First-principles data

EAM (force field) gives Zr3Fe2Au (space group P4/mmm) an elastic constant C44 of 63.15 GPa, a Poisson's ratio (Hill average) of 0.366, a longitudinal speed of sound in a polycrystal of 4.545 km/s, a transverse speed of sound in a polycrystal of 2.092 km/s and an elastic Debye temperature of 269.9 K.
r²SCAN+SOC predicts that a P substitutional on S (next to 6 Y) in S3SrY2 (space group P-3m1) (1 out of 12) has a density of states within about 0.4 eV of the Fermi level of 0.285 states/eV per atom.
PET-OMat-S (machine-learned potential) predicts that a Nb substitutional on Ti (3-fold site) in C2TiW (space group P31m) (1 out of 9) has a substitution energy of 0.10 eV.
r²SCAN+SOC gives a Br substitutional on Se (next to 1 Cd, 2 Pb and 3 Sn) in CdPbSe4Sn2 (space group P2/m) (1 out of 16) (remark: doubtful: it includes the strain energy of another functional's geometry) a substitution energy of 0.02 eV.
r²SCAN+SOC gives C2MoSiTi2 (space group P3m1) a density of states within about 0.4 eV of the Fermi level of 0.393 states/eV per atom.
LDA predicts that a neutral S monovacancy (next to 1 Mg and 3 Zn) in CdMgS8Zn6 (space group P-42m) (32-atom supercell, referenced to the pure elements) (remark: doubtful: it includes the strain energy of another functional's geometry) has a formation energy of 4.34 eV.
r2SCAN gives Ni2Pt3Ru (space group Amm2) (remark: doubtful: a missing or small moment may come from starting with too little spin, or none) an energy of mixing from RuNi5 and RuPt5 in the Amm2 structure of -107.3 meV/atom.
HSE06 predicts that an Ag substitutional on Ru in GaMg2Ru (space group P63/mmc) (1 out of 8) has a density of states within about 0.4 eV of the Fermi level of 0.451 states/eV per atom.
PBEsol predicts that lutetium pyrogermanate (space group C2/m) has an elastic Debye temperature of 387.0 K.
SCAN+rVV10 predicts that the HgMgS2(010) surface (space group Cm) (8.2 Å thick film) has an ionization energy of 6.34 eV.
MACE-MPA-0 (machine-learned potential) gives FeIn2Ni5Pt8 (space group Fmmm) a transverse speed of sound in a polycrystal of 2.121 km/s and an elastic Debye temperature of 290.2 K.
r2SCAN gives Pu2ZnPd3 (space group R-3m) (remark: doubtful: it includes the strain energy of another functional's geometry) a formation energy of -0.68 eV/atom.
N12 predicts that a Li substitutional on Si in thortveitite-type scandium disilicate (1 out of 6) has a net spin moment of the cell of 3 μB and a largest spin moment on one atom of 0.573 μB.
r2SCAN gives NbNiSi (space group Pnma) a lattice constant a of 6.212 Å, a lattice constant b of 3.668 Å, a lattice constant c of 7.044 Å, a density of 7.435 g/cm³, a mean distance to the nearest neighbour of 2.399 Å and a shortest distance between two atoms of 2.283 Å.
PBEsol gives the InN3Sc2(010) surface (space group Pmmn) (4.5 Å thick film) a surface energy of 1.12 J/m2.
AM05 predicts that a neutral Ag monovacancy (site 4 of 7) in Ag12AuSn3 (space group Amm2) (supercell of 32 atoms) has a density of states within about 0.4 eV of the Fermi level of 0.300 states/eV per atom.
PBEsol gives Fr2I4Sn (space group I4/mmm) a hole mass (harmonic mean over directions) of 0.115 m_e, a shear modulus (Hill average) of 4.90 GPa, a Young's modulus (Hill average) of 13.08 GPa, an elastic constant C11 of 33.23 GPa and an elastic constant C12 of 2.09 GPa.
TM predicts that a Sc substitutional on Y (next to 3 As and 3 Te) in AsTe2Y3 (space group P-3m1) (1 out of 12) has a density of states within about 0.4 eV of the Fermi level of 0.505 states/eV per atom.
r2SCAN predicts that Ge5Si (space group C2) has a lattice constant a of 8.340 Å, a lattice constant b of 8.352 Å and a lattice constant c of 7.042 Å.
Experiment gives undoped Li2S4SnZn (Pc) a band gap of 2.87 eV (powder, diffuse reflectance). HSE06 gives an Au substitutional on Zn in Li2S4SnZn (space group Pc) (Au doping level: 12.5%) a theoretical widest gap near the Fermi level of 1.911 eV, a theoretical gap between filled and empty levels of 1.087 eV, a net spin moment of the cell of 1 μB and a largest spin moment on one atom of 0.297 μB.
r2SCAN predicts that the AgNiZn4(100) surface (space group C2/m) (8.6 Å thick film) (remark: doubtful) has a density of states within about 0.2 eV of the Fermi level of 0.338 states/eV per atom.
optB88-vdW gives a Sc substitutional on Ti in TiW6 (space group R-3m) (1 out of 4) (remark: doubtful: it includes the strain energy of another functional's geometry) a substitution energy of 0.98 eV.
r²SCAN+SOC gives the GaSrZn(11-20) surface (space group P63/mmc) (9.1 Å thick film) (remark: doubtful) a density of states within about 0.2 eV of the Fermi level of 0.895 states/eV per atom.
HSE06 gives S substituting for F (4-fold site) in Rb2KMnF6 (space group I4/m) (1 in 18) a theoretical widest gap near the Fermi level of 2.367 eV, a theoretical gap between filled and empty levels of 2.367 eV, a net spin moment of the cell of 11 μB and a largest spin moment on one atom of 3.465 μB.